Task: estimate the rigid-ion Morse (force field) result for CuAlO2 (R3m).
Answer: mean atomic volume 9.3 Å³ per atom
Experiment gives CuAlO2 (R-3m) a volume of 10.04 Å³/atom (diffraction).

Task: estimate the GFN1-xTB (tight binding) result for GaB3N2As2 (P3m1) (remark: without LO-TO splitting).
Answer: ω_max(Γ) 918 cm⁻¹

Q: What does SCAN give for Sc3CoC4 (Immm)?
A: The density of states within about 0.2 eV of the Fermi energy is 0.348 states/eV per atom.

Task: estimate the DFT (PBE) result for Ag2CdMg (P4/mmm).
Answer: D_calc 7.710 g/cc, mean nearest-neighbour (NN) spacing 2.917 Å, lattice parameter a 4.597 Å, c-axis lattice parameter 3.592 Å and mean distance d_avg of the 12 nearest atoms from the Mg site 3.028 Å

Q: What does DFT (r2SCAN) give for BaSnHf2O6 (Pmm2)?
A: The D_calc is 8.232 g/cc, the mean nearest-neighbour (NN) spacing is 2.153 Å, the lattice parameter a is 4.144 Å, the unit cell dimension b is 8.285 Å, the c-axis lattice parameter is 4.165 Å and the mean distance d_avg of the 4 nearest atoms from the Sn site is 2.379 Å.

Q: What does DFT (r2SCAN) give for LiBiCr2O6 (Cmm2)?
A: The total magnetic moment per atom is 0.40 μB per atom.

Q: What does EAM (force field) give for Fe2Co5Cu3 (P3m1)?
A: The lowest optical phonon frequency at Γ (imaginary shown as negative) is 35.75 cm⁻¹.

Task: estimate the DFT (PBEsol) result for Pb3MgSnS5 (I4mm).
Answer: lattice parameter a 4.095 Å, c-axis lattice parameter 28.71 Å, D_calc 6.380 g/cc, mean nearest-neighbour (NN) spacing 2.697 Å, minimum first-shell distance around Sn 2.625 Å and distance from Sn to its farthest first-shell neighbor 3.124 Å

Q: What does DFT (PBEsol) give for Pt2IrAg (C2/m)?
A: The mean atomic volume is 15.1 Å³ per atom.

Task: estimate the PET-OMat-S (machine-learned potential) result for Si11C (Cm) (shear strain of +1.5% between the [010] and [001] directions).
Answer: E_strained − E_unstrained 0.724 meV per atom and shear stress 0.815 GPa

Task: estimate the LDA (VWN) result for B82 Ni2In (remark: doubtful: the average over energy may be far from the value at the Fermi level itself, and can even change the other way).
Answer: density of states within about 0.2 eV of the Fermi energy 0.656 states/eV per atom

Q: What does DFT (PBE) give for Tl3AsSe2S (Cm) (uniaxial strain ε = +1.6% along [001])?
A: The directionally averaged hole effective mass (harmonic mean) is 0.474 m_0, the E_strained − E_unstrained is 0.399 meV per atom and the tension-positive uniaxial stress is 0.256 GPa.